We ran r²SCAN+U on TlCrF4 (space group C2/c) and found that its average volume per atom is 14.6 Å³ per atom. We ran GGA-PBE on RbBi2 (space group P6_3/mmc) and found that its average volume per atom is 38.2 Å³ per atom. We ran r²SCAN+U on KCoFeF7 (space group Imma) and found that its average volume per atom is 15.3 Å³ per atom. When orthorhombic Co2P is calculated with GGA-PBE, the average volume per atom is 10.6 Å³ per atom. As measured, it has a volume of 10.92 Å³/atom (diffraction). When LuSCl (space group P21/c) is calculated with r²SCAN, the average volume per atom is 23.2 Å³ per atom. When Ag2ScVS4 (space group C2/m) is calculated with r²SCAN, the average volume per atom is 21.3 Å³ per atom. We ran r²SCAN on SrLaCuGaO5 (space group Cm) and found that its average volume per atom is 13.6 Å³ per atom. We ran HSE06 on PbAs2O6 (space group P-31m) and found that its average volume per atom is 12.7 Å³ per atom. We ran r²SCAN on Hf2CuSb3 (space group P-4m2) and found that its average volume per atom is 21.7 Å³ per atom. In the lab, it shows a volume of 22.03 Å³/atom (diffraction). We ran optB86b-vdW on BPN2F2 (space group P-42_1m) and found that its average volume per atom is 9.6 Å³ per atom. We ran r²SCAN+U+rVV10 on MnC2O5 (space group Fd-3m) and found that its average volume per atom is 8.4 Å³ per atom. When Ti3Bi (space group Pm-3m) (spin-unpolarized) is calculated with r²SCAN+rVV10, the average volume per atom is 18.4 Å³ per atom. When LiTaOS (space group R-3m) is calculated with r²SCAN, the average volume per atom is 12.3 Å³ per atom. When NiCN2 (space group Pnnm) is calculated with r²SCAN+rVV10, the average volume per atom is 9.4 Å³ per atom. As measured, NiCN2 (P63/mmc) has a volume of 9.98 Å³/atom (293 K, diffraction). We ran GGA-PBE on Na3NbSe4 (space group P-43m) and found that its average volume per atom is 46.3 Å³ per atom. When Ba2Pt (space group R-3m) (spin-unpolarized) is calculated with HSE06, the average volume per atom is 46.2 Å³ per atom. We ran r²SCAN on CeTa3O9 (space group Ima2) and found that its average volume per atom is 14.0 Å³ per atom. Experiment gives CeTa3O9 (C2/m) a volume of 12.00 Å³/atom (diffraction). When TbCuGa (space group Pnma) is calculated with GGA-PBE, the average volume per atom is 19.3 Å³ per atom. When Ca2PbSnO6 (space group R3) (spin-unpolarized) is calculated with r²SCAN, the average volume per atom is 13.9 Å³ per atom. When Cs2Rb2Ni3In5 (space group P-3m1) is calculated with r²SCAN, the average volume per atom is 44.9 Å³ per atom. We ran r²SCAN+rVV10 on Tl2ReF6 (space group Fm-3m) and found that its average volume per atom is 17.0 Å³ per atom. When LiCo2O4 (space group Imma) is calculated with r²SCAN+U, the average volume per atom is 9.2 Å³ per atom. We ran GGA-PBE on Sr2Ag3Si5 (space group P-4m2) and found that its average volume per atom is 20.3 Å³ per atom. When AcCuCl4 (space group I4_1/a) is calculated with r²SCAN+rVV10, the average volume per atom is 25.2 Å³ per atom. We ran r²SCAN+rVV10 on ReTcF8 (space group P4/mmm) and found that its average volume per atom is 11.9 Å³ per atom. When K2LiScP2 (space group P-4m2) is calculated with HSEsol, the average volume per atom is 24.0 Å³ per atom. We ran r²SCAN+D4 on IrTeI (space group P21/m) and found that its average volume per atom is 28.2 Å³ per atom. When La2AsTe (space group I4_1/amd) is calculated with r²SCAN, the average volume per atom is 32.0 Å³ per atom. When CoSe (space group P63mc) is calculated with r²SCAN+rVV10, the average volume per atom is 20.9 Å³ per atom. In the lab, CoSe (P63/mmc) shows a volume of 15.12 Å³/atom (diffraction). When Ca2Ni3Ru3B4 (space group P6/mmm) is calculated with r²SCAN, the average volume per atom is 12.1 Å³ per atom. When VO (space group Pmmn) is calculated with HSE06, the average volume per atom is 9.8 Å³ per atom. Experimentally, VO (Fm-3m) has a volume of 8.57 Å³/atom (diffraction). When Na3Mn2NiP3 (space group P4/nmm) is calculated with r²SCAN, the average volume per atom is 17.8 Å³ per atom.